Simulation summary

With DFT-HSE06, we obtain for Al3BaCuN4 [P-1, #2] a calculated least direct gap of 3.15 eV, a calculated band gap with spin-orbit coupling of 2.85 eV, a density of 5.14 g/cm³ and an energy above competing phases of 172 meV/atom.
With DFT-HSE06, we obtain for La2NSb [C2/c, #15] a calculated least direct gap of 0.90 eV and a calculated band gap with spin-orbit coupling of 0.80 eV.
As measured, BN (hexagonal (h-BN), P63/mmc) has a smallest direct gap of 6.45 eV (film, doped, 300 K, photocurrent excitation spectroscopy). With DFT-HSE06, we obtain for BN [R3m] a calculated least direct gap of 9.19 eV.
Calculations on In15O24Sb [R3, #146] with DFT-HSE06 yield a calculated least direct gap of 2.04 eV, a calculated band gap with spin-orbit coupling of 1.46 eV, a density of 7.02 g/cm³ and an energy above competing phases of 30 meV/atom.
Calculations on CdF4Zn [I41/a, #88] with DFT-HSE06 yield a calculated least direct gap of 5.96 eV and a calculated band gap with spin-orbit coupling of 5.87 eV.
Calculations on Ge4Sn13 [Fd-3m, #227] with DFT-HSE06 yield a calculated least direct gap of 0.90 eV and a calculated band gap with spin-orbit coupling of 0.86 eV.
Calculations on K2H(CN) [R3m, #160] with DFT-HSE06 yield a calculated least direct gap of 4.77 eV.
With DFT-HSE06, we obtain for O6Pb2Ti [Pbcn, #60] a calculated least direct gap of 2.15 eV.